First-principles data

r²SCAN+rVV10 predicts that Bi3SbTe6 [R3m] has a cell volume per atom of 34.7 Å3/atom. r2SCAN gives RhMgCe [P-62m] a cell volume per atom of 21.7 Å3/atom. PBE0 predicts that ZnCa7F16 [F-43m] (spin polarization neglected) has a cell volume per atom of 13.5 Å3/atom. r2SCAN gives GaZnGdGe2 [P3m1] a cell volume per atom of 20.8 Å3/atom. r2SCAN gives Mn5Ga [C2/m] a cell volume per atom of 14.6 Å3/atom. r2SCAN predicts that MoBi17Y6O36 [P1] has a cell volume per atom of 17.2 Å3/atom. HSE06 gives La7YAl8O24 [Pm-3m] a cell volume per atom of 10.7 Å3/atom. r2SCAN predicts that ordered Mg0.75Cd0.25Se [Pmn21] has a cell volume per atom of 26.9 Å3/atom. r²SCAN+D4 gives ordered GeSe0.875S0.125 [P-1] a cell volume per atom of 23.6 Å3/atom. PBEsol gives β-CdAu a cell volume per atom of 18.2 Å3/atom. Experimentally, it has a volume of 18.30 Å³/atom (diffraction). r2SCAN predicts that Co9NbTa2 [R-3m] has a cell volume per atom of 11.9 Å3/atom. r2SCAN predicts that Ag3La2Ca3SbF18 [P3] has a cell volume per atom of 13.6 Å3/atom. r²SCAN+rVV10 gives Cu2BeGeSe4 [I-42m] a cell volume per atom of 20.1 Å3/atom. r²SCAN+rVV10 predicts that ZnMg2As2 [P3m1] has a cell volume per atom of 19.7 Å3/atom. r2SCAN gives Hf24GaGe15 [Imm2] a cell volume per atom of 18.8 Å3/atom. r2SCAN gives L12 Rh3Ta a cell volume per atom of 14.4 Å3/atom. In the lab, it shows a volume of 14.38 Å³/atom (diffraction).